Simulation summary

Within rSCAN, Sr$_3$CaO$_4$ (space group Pm$\bar{3}$m, cubic) is found to have a mean atomic volume of 16 Å³ per atom.

Rb$_2$MnGeS$_4$ (space group I$\bar{4}$2m, tetragonal) was studied in SevenNet-l3i5 (machine-learned potential), where its arithmetic mean of the Voigt and Reuss shear moduli equals 9.02 GPa, its Young's modulus E in the Hill approximation equals 23.50 GPa, its maximum zone-centre vibrational frequency of the computational cell equals 365.3 1/cm, its Poisson's ratio (Hill) equals 0.303, its longitudinal sound velocity v$_l$ (polycrystalline) equals 3.121 km s⁻¹ and its aggregate shear-wave velocity V$_S$ equals 1.659 km s⁻¹.

BaS2 (space group Immm) (+2.4% biaxial strain in the (010) plane) was studied in r²SCAN, where its energy difference ΔE with respect to the unstrained lattice equals 6.142 meV/atom and its mean in-plane stress (negative in compression) equals 1.343 GPa.

Within r²SCAN, NbPt$_3$ (space group Pm$\bar{3}$m, cubic) is found to have a mean atomic volume of 16 Å³ per atom. As measured, NbPt3 (P21/m) has a volume of 15.35 Å³/atom (diffraction).

Within AM05, silver hexafluorotitanate (Ag$_2$TiF$_6$) (space group P$\bar{3}$1m, trigonal) (remark: doubtful: the cell is unstable against strain in DFT) is found to have an elastic modulus C$_{44}$ of 8.19 GPa, a Poisson's ratio (Hill) of 0.459, a longitudinal sound velocity v$_l$ (polycrystalline) of 3.808 km s⁻¹, an aggregate shear-wave velocity V$_S$ of 1.047 km s⁻¹ and a Θ$_D$ (elastic) of 145.2 K.

Within MEAM (force field), VPd$_7$ (space group I4/mmm, tetragonal) is found to have an arithmetic mean of the Voigt and Reuss shear moduli of 57.09 GPa, a Young's modulus E in the Hill approximation of 156.9 GPa, an elastic modulus C$_{11}$ of 251.8 GPa, an elastic modulus C$_{12}$ of 184.4 GPa, an elastic modulus C$_{13}$ of 186.4 GPa and an elastic modulus C$_{33}$ of 258.3 GPa.

Within rVV10, NbSn$_2$S$_2$Se$_4$ (space group P3m1, trigonal) is found to have a theoretical band gap of 0.0 eV.

Within rev-vdW-DF2, AgAuBr$_2$Cl$_2$ (space group P$\bar{1}$, triclinic) (-1.5% equibiaxial strain in (001)) is found to have a theoretical minimum direct band gap of 0.371 eV.